| Crystal | Symmetry | System | Theory | Result | experiment |
|---|---|---|---|---|---|
| α-magnesium hydride | - | at p = 8 GPa | PBE+D4 | mean atomic volume 8.7 Å^3/atom | MgH2 (P42/mnm) at ambient pressure: volume 10.27 Å³/atom (diffraction) |
| Cr₄AlSnC₂ | No. 187 | (0001)-plane biaxial strain: -2.4% | PBE+D2 | net spin moment 0.08 μB per atom | - |